- AlAsGa2P2 in P3m1, (11-20)-oriented surface, 7.9 Å thick film: PBE theoretical band gap 1.24 eV
- beta′-AgZn in Pm-3m: PBE+D3(BJ) theoretical band gap 0.00 eV; vs lab value: AgZn (phase not stated): band gap = 0 eV (metallic, no gap)
- 2H-SSeW in P63mc, freestanding sheet, 2L: HSE06 theoretical band gap 1.49 eV; vs lab value: SSeW (P3m1): optical gap = 1.89 eV (film, 1 layer, 4 K, reflectance contrast and photoluminescence)
- ilmenite-type GeMgO3: PBEsol theoretical band gap 3.58 eV; vs lab value: GeMgO3 (Pbca): optical gap = 5.68 eV (polycrystal, 295 K, diffuse reflectance)
- MgO6SnZn4 in Cm: PBE theoretical band gap 0.60 eV
- PdNiSi2 in Pmn21, (010) surface, 16.1 Å film: vdW-DF2 theoretical band gap 0.00 eV
- Fe3Co in Cmmm: r2SCAN theoretical band gap 0.00 eV
- Cd2HgSSe2 in Imm2, (100)-oriented surface, 4.3 Å thick film: PBE+D3 theoretical band gap 1.61 eV
- ferroelectric orthorhombic O2Zr, (100)-oriented surface, 5.3 Å thick film: r2SCAN theoretical band gap 4.22 eV; vs lab value: bulk O2Zr (P21/c): band gap = 5.5 eV
- Al4AsGaP4 in Cm, (010)-oriented surface, 3.9 Å thick film: HSE06@PBE theoretical band gap 2.90 eV
- Ge2NiPd2Ru in P-4m2: r2SCAN theoretical band gap 0.00 eV
- Y4BiSbS3 in P-6m2: RPBE theoretical band gap 0.00 eV
- wurtzite MgO, (10-10)-oriented surface, 5.7 Å thick film: TPSS theoretical band gap 3.12 eV; vs lab value: bulk MgO (rocksalt, Fm-3m): band gap = 7.77 eV (300 K)
- Al2Ga4N3P2Sb in Pm: r2SCAN theoretical band gap 0.00 eV
- GePbSSe in Pmn21, (100)-oriented surface, 8.0 Å thick film: PBE theoretical band gap 0.90 eV
- Br4MoP4W3, freestanding sheet: PBEsol theoretical band gap 0.32 eV
- ScInN2, (11-20) film, about 7 Å thick: HSEsol theoretical band gap 2.27 eV
- GeO4Sn in P-421m, (001)-oriented surface, 6.1 Å thick film: HSE06 theoretical band gap 3.02 eV
- Sn4As3P in Pm-3m: PBE theoretical band gap 0.00 eV
- Al3AuLa in I4mm, (100)-oriented surface, 6.6 Å thick film: PBE theoretical band gap 0.00 eV; vs lab value: bulk Al3AuLa (I4mm): band gap = 0 eV (a metal, no gap)
- GeN4Si2 in P21/m, (010)-oriented surface, 6.0 Å thick film: HSE06@PBE theoretical band gap 2.79 eV
- BaF4Sr in P4/nmm, (100)-oriented surface, 6.3 Å thick film: HSE06@PBE theoretical band gap 7.14 eV
- GeO8SiSn2 in P1: revPBE theoretical band gap 2.57 eV
- BiSbSeTe2 in Pm, freestanding sheet, 2L: r2SCAN+D3(BJ) theoretical band gap 0.53 eV
- MgO4Zn3 in Cm, (010)-oriented surface, 6.6 Å thick film: HSE06@PBE theoretical band gap 3.47 eV; vs lab value: Mg0.25Zn0.75O (alloy, wurtzite, P63mc): band gap = 3.8 eV (film, 300 K, optical absorption)
- HfO3Pb in Amm2: HSE06@PBE theoretical band gap 3.67 eV; vs lab value: HfO3Pb (perovskite, Pbam): band gap = 3.4 eV (optical measurement)
- CdMg2O3 in C2/m: revPBE theoretical band gap 2.08 eV
- GeMgP2 in Pna21, (010)-oriented surface, 8.2 Å thick film: PBE+D3(BJ) theoretical band gap 1.45 eV; vs lab value: bulk GeMgP2 (sphalerite, F-43m): band gap = 2.0 eV
- AlBMo MAB phase in Cmcm, (001)-oriented surface, 10.8 Å thick film: PBE theoretical band gap 0.00 eV; vs lab value: bulk AlBMo (Cmcm): band gap = 0 eV (a metal, no gap)
- GdCl3 in P63/m, (0001) surface, 4.1 Å film: PBE theoretical band gap 2.51 eV
- Co3Mo in Pm-3m, (111)-oriented surface, 6.1 Å thick film: PBEsol theoretical band gap 0.00 eV
- HSi3 in P-3m1: WC (remark: doubtful: the k-points may have missed a band edge, or a crossing of bands) theoretical band gap 0.80 eV